Simulation summary

Compound & Space group & Case & Functional & Remark & Result & observed \\
\hline
monoclinic BaTi$_2$O$_5$ & C2/m & (001) biaxial strain, ε = +1.5% & PBE & - & unit cell dimension a 17.29 Å; lattice parameter b 3.964 Å; unit-cell parameter c 9.490 Å; density ρ 4.928 g/cm³; mean distance to the closest neighbouring atom 1.997 Å; shortest O–X distance (X in the first shell) 1.735 Å & unstrained BaTi2O5 (monoclinic, C2): density 5.2 g/cm³ (single crystal) \\
BaPbO2S & P4/mmm & on the lattice of BaSnO2S & PBEsol & doubtful & density of states within about 0.2 eV of the Fermi energy 0.203 states/eV per atom & - \\
L12 Cu$_3$Au & - & - & AM05 & - & bulk modulus B$_0$ 177 GPa & bulk modulus 152 GPa \\
orthorhombic ZnSiO$_3$ & Ibam & [010] axis strained uniaxially by -0.5% & SevenNet-0 (machine-learned potential) & doubtful & strain energy 0.044 meV atom⁻¹; uniaxial tensile stress (negative in compression) -0.177 GPa & - \\
orthorhombic Cs$_2$PbZnBr$_6$ & Pmm2 & at a pressure of 1 GPa & PET-OMat-S (machine-learned potential) & - & average volume per atom 36.7 Å3/atom & - \\
cubic ZrCoAs & F$\bar{4}$3m & - & PET-OMat-S (machine-learned potential) & without LO-TO splitting & highest phonon wavenumber at q = 0 (without LO–TO splitting) 246 1/cm & - \\
hexagonal ordered W$_{0.5}$Mo$_{0.5}$SeTe & P$\bar{6}$m2 & [1$\bar{1}$00] axis strained uniaxially by +1.5% & rVV10 & - & average volume per atom 24.1 Å3/atom & - \\
tetragonal Ba$_2$SrTi$_3$O$_9$ & P4/mmm & [100] axis strained uniaxially by -3% & PET-OMat-S (machine-learned potential) & - & average volume per atom 12.7 Å3/atom & - \\
orthorhombic ordered W$_{0.5}$Mo$_{0.5}$ & Cmmm & (100) biaxial strain, ε = -1% & r2SCAN & doubtful: it includes the strain energy of another functional's geometry & strain energy 13.17 meV atom⁻¹ & - \\
tetragonal ordered SrHf$_{0.5}$Zr$_{0.5}$O$_3$ & P4/mmm & - & HSE06@PBE & - & calculated electronic band gap 5.31 eV & - \\
β-NaS & P63/mmc & - & GLLB-SC & - & hole effective mass m$_h$* harmonically averaged over directions 1.266 mₑ & - \\
trigonal RhNi$_2$Ag & P3m1 & - & PET-OMat-S (machine-learned potential) & - & C44 42.84 GPa; Hill-averaged Poisson ratio 0.340; speed of sound (longitudinal, polycrystalline) 4.895 km s⁻¹; aggregate shear-wave velocity V$_S$ 2.411 km s⁻¹; Debye temperature derived from elastic moduli 338.5 K & - \\
tetragonal ordered Cs$_{0.5}$Rb$_{1.5}$HBr & I4/mmm & - & rSCAN & doubtful: it includes the strain energy of another functional's geometry & formation energy per atom -1.09 eV/atom & - \\
BSb & - & 2D sheet & PW91 & - & conduction band minimum below the vacuum level 4.19 eV & - \\
HfZrS4 & P-3m1 & -3% uniaxial strain along [1-100] & PBE+D3(BJ) & - & electron band mass 0.50 mₑ & - \\
rhombohedral Ti$_2$Nb$_2$VN$_5$ & R3m & (0001) biaxial strain, ε = +1% & LDA & - & average volume per atom 9.5 Å3/atom & - \\
Rh & Fm-3m & at 15 GPa & LDA & - & density of states within about 0.2 eV of the Fermi energy 1.220 states/eV per atom; average v$_F$ 6.460 10⁵ m/s & - \\
tetragonal SrCaVO$_4$ & I4mm & - & revTPSS & doubtful: it includes the strain energy of another functional's geometry & formation energy per atom -2.79 eV/atom & - \\
orthorhombic ordered Sn$_{0.25}$Si$_{0.75}$ & Fmm2 & fixed GeSi$_3$ cell & PET-OMat-S (machine-learned potential) & - & bulk modulus B$_0$ 105 GPa & - \\
cubic Ni$_2$ZnGe & Fm$\bar{3}$m & at a pressure of 6 GPa & PBE & - & density of states within about 0.2 eV of the Fermi energy 0.481 states/eV per atom; average v$_F$ 6.316 10⁵ m/s & - \\
Sn2GeSi & P-4m2 & at 1.5 GPa & r²SCAN+SOC & - & average volume per atom 27.4 Å3/atom & - \\
rhombohedral In$_3$Al$_2$NAs$_4$ & R3m & - & PBEsol & - & average volume per atom 23.3 Å3/atom & - \\
rhombohedral ZrSn$_3$S$_7$Te & R3m & - & SevenNet-0 (machine-learned potential) & - & Voigt–Reuss–Hill shear modulus 13.77 GPa; VRH Young's modulus 35.70 GPa; C11 50.61 GPa; C12 19.75 GPa; C13 17.25 GPa; C33 52.99 GPa & - \\
monoclinic Ge$_2$SiN$_4$ & P2$_1$/m & [001] axis strained by +3%, remaining dimensions unchanged & PBE0@PBE & - & calculated electronic band gap 4.48 eV & - \\
rhombohedral Li$_7$BiO$_6$ & R3 & - & PET-OMAD-S (machine-learned potential) & - & bulk modulus B$_0$ 82 GPa & - \\
TiWS$_2$Se$_2$ & - & 2D sheet & PBE & - & calculated electronic band gap 0.00 eV & - \\
monoclinic AgP$_2$VSe$_6$ & C2 & - & rev-vdW-DF2 & - & average volume per atom 23.2 Å3/atom & volume 23.35 Å³/atom (diffraction) \\
trigonal Ga$_3$N$_2$As & P3m1 & - & r2SCAN & doubtful: it includes the strain energy of another functional's geometry & formation energy per atom -0.27 eV/atom & - \\
monoclinic ordered Sc$_{0.5}$In$_{0.5}$N & Cm & - & PBEsol & doubtful: it includes the strain energy of another functional's geometry & formation energy per atom -0.87 eV/atom & - \\
monoclinic LuScTa$_2$O$_8$ & P2 & - & PBE0 & - & calculated electronic band gap 6.46 eV & - \\
trigonal Zn$_3$S$_2$Se & P3m1 & (11$\bar{2}$0) biaxial strain, ε = -2.4% & PBE & - & ε$_⊥$ (normal to the (11$\bar{2}$0) plane) 1.844 % & - \\
HfZr3O8 & I-42m & - & HSE06@PBE & - & calculated lowest direct band-gap energy E$_{dir}$ 6.177 eV & - \\